HSE run on Cu3Au-type Ni3In finished: computed Eg = 0.00 eV [experiment: Ni3In (P63/mmc): band gap 0 eV (a metal, no gap)]
GGA-PBEsol run on triclinic PdFeCu3Ni2 (space group P1, No. 1) finished: computed Eg = 0.00 eV
HSE run on hexagonal La2Pd2SiAs (space group P-6m2, No. 187), (11-20) surface, 6.4 Å film finished: computed Eg = 0.00 eV
HSE run on orthorhombic Sr2SiO4 (space group Fddd, No. 70), (010) surface, 12.7 Å film finished: computed Eg = 3.84 eV
HSE run on tetragonal Cu2PS4 (space group I-42m, No. 121), (101) surface, 13.8 Å film finished: computed Eg = 0.00 eV
HSE run on hexagonal Zr3Ir2RhGa3 (space group P-62m, No. 189), (10-10) surface, 6.2 Å film finished: computed Eg = 0.00 eV
HSE run on orthorhombic In4GaAs2Sb3 (space group Imm2, No. 44), (100) surface, 6.7 Å film finished: computed Eg = 0.70 eV
GGA-PBEsol run on cubic VMo (space group Pm-3m, No. 221), (110) surface, 10.7 Å film finished: computed Eg = 0.00 eV
HSE12 run on tetragonal Ti2Ni2CuAl5 (space group P4/mbm, No. 127), (100) surface, 4.3 Å film finished: computed Eg = 0.00 eV
HISS run on monoclinic RbCl2F (space group Cm, No. 8), (010) surface, 6.9 Å film finished: computed Eg = 5.02 eV
HSE06+D3 run on monoclinic GaBNP (space group C2/m, No. 12), isolated sheet, 2 layers (remark: doubtful: the k-points may have missed a band edge, or a crossing of bands) finished: computed Eg = 2.28 eV
HSE run on orthorhombic La3Pd (space group Pnma, No. 62) finished: computed Eg = 0.00 eV